DFT (r2SCAN) gives wurtzite-derived zinc silicon nitride (+1.5% uniaxial strain along [100]) a lattice parameter a of 5.316 Å, a lattice constant b of 6.224 Å, a length of lattice vector c of 5.016 Å, a ρ_calc of 4.861 g cm⁻³, a mean NN distance of 1.815 Å and a smallest first-neighbour distance of nitrogen of 1.736 Å. Experimentally, ZnSiN2 (Pna21) has a = 5.246, b = 6.28, c = 5.022 Å (powder XRD, on the paper's own axes).
DFT-PBE gives HfNbTi2Si4 [Pmm2, #25] (on the lattice of Ti2NbVSi4) a mean NN distance of 2.548 Å and an average nearest-neighbor distance at the 12-coordinate Hf site of 2.805 Å.
DFT (r2SCAN) gives Ni5Pd4Fe2Mn [Pmm2, #25] (+2.4% biaxial strain in the (100) plane) a magnetic moment per atom of 1.26 Bohr magnetons per atom.
LDA (VWN) predicts that cobalt digermanide [Cmce, #64] (+1% biaxial strain in the (001) plane) has a theoretical bandgap energy of 0.00 eV. Measurements on unstrained CoGe2 (phase not stated) find a band gap of 0 eV (metallic, no gap).
Stillinger-Weber (force field) gives HgZnTe2 [R3m] (+2.4% biaxial strain in the (0001) plane) an atomic volume of 31.6 Å³/atom.
DFT (r2SCAN) predicts that SiGe2N4 [P2_1/m, #11] (+0.5% biaxial strain in the (001) plane) has a maximum distance from N to its first-shell neighbors of 1.856 Å and a strain perpendicular to the (001) plane of -0.379 %.
DFT-PBEsol predicts that NiPtCoW [Pmmm, #47] (+1.6% biaxial strain in the (001) plane) has a maximum distance from W to its first-shell neighbors of 2.678 Å and a strain perpendicular to the (001) plane of -1.656 %.
optB88-vdW predicts that La2YAl3O9 [Cmmm] has an average electron effective mass of 0.53 m0.
DFT-PBE gives NbTaK2O6 [R3m, #160] (+1.5% biaxial strain in the (0001) plane) an atomic volume of 13.5 Å³/atom.
DFT-PBEsol gives cubic Cs3AlF6 [Fm-3m] (-0.5% uniaxial strain along [110]) a ρ_calc of 4.578 g cm⁻³, a mean NN distance of 2.212 Å, a smallest first-neighbour distance of cesium of 2.781 Å, a maximum distance from Cs to its first-shell neighbors of 3.311 Å and a mean transverse strain ε_trans of 0.219 %.
PBE+D3(BJ) predicts that ReTi3S8 [P-6m2, #187] (at 0.5 GPa) has a magnetic moment per atom of 0.02 Bohr magnetons per atom.
DFT-PBEsol predicts that Al2Ga2N3As [Pm, #6] has a heat of formation of -0.64 eV atom⁻¹.
DFT-PBEsol predicts that CuPt [P6_3/mmc, #194] (on the lattice of CoCu) has a mean NN distance of 2.455 Å and an average nearest-neighbor distance at the 12-coordinate Pt site of 2.485 Å.
PET-OMat-S (machine-learned potential) gives Co4CaO8 [R-3m, #166] (-1% uniaxial strain along [0001]) an atomic volume of 11.6 Å³/atom.
DFT-PBEsol gives zinc indium selenide [Aem2, #39] a heat of formation of -0.55 eV atom⁻¹.
PET-OMat-S (machine-learned potential) predicts that ordered Si2.5Ge0.5C2 [R3m, #160] (at 7.5 GPa) has an atomic volume of 11.9 Å³/atom.
HSE06@PBE gives SnCs4S4 [P-43m, #215] a theoretical bandgap energy of 3.48 eV.
DFT-PBE predicts that IrHf3Si4 [Pm, #6] (on the lattice of Ti3IrSi4) has a mean density of states in a window of roughly ±0.2 eV centred on EF of 0.363 states/eV per atom.
DFT (r2SCAN) predicts that ZrNbPb2O6 [P4/mmm, #123] (+1% biaxial strain in the (001) plane) has an atomic volume of 14.1 Å³/atom.
DFT-PBEsol gives ZnGeO2 [Cmc2_1, #36] a heat of formation of -1.25 eV atom⁻¹.
PET-MAD-S 1.6 (machine-learned potential) predicts that Co6Nb7 mu phase (-1% biaxial strain in the (0001) plane) has an atomic volume of 14.1 Å³/atom.
SevenNet-0 (machine-learned potential) gives IrCo3 [Pmm2, #25] (+1% biaxial strain in the (001) plane) an energy relative to the unstrained structure of 1.640 meV atom⁻¹ and an average in-plane normal stress (+ tensile, − compressive) of 2.253 GPa.
AM05 predicts that Mo3TiCN3 [P3m1, #156] has a mean density of states in a window of roughly ±0.2 eV centred on EF of 0.315 states/eV per atom.
DFT-PBEsol predicts that Cd4SSeTe2 [Pm, #6] (-1.5% biaxial strain in the (001) plane) has a lowest zone-center optical phonon frequency (negative if imaginary) of 20.42 cm⁻¹.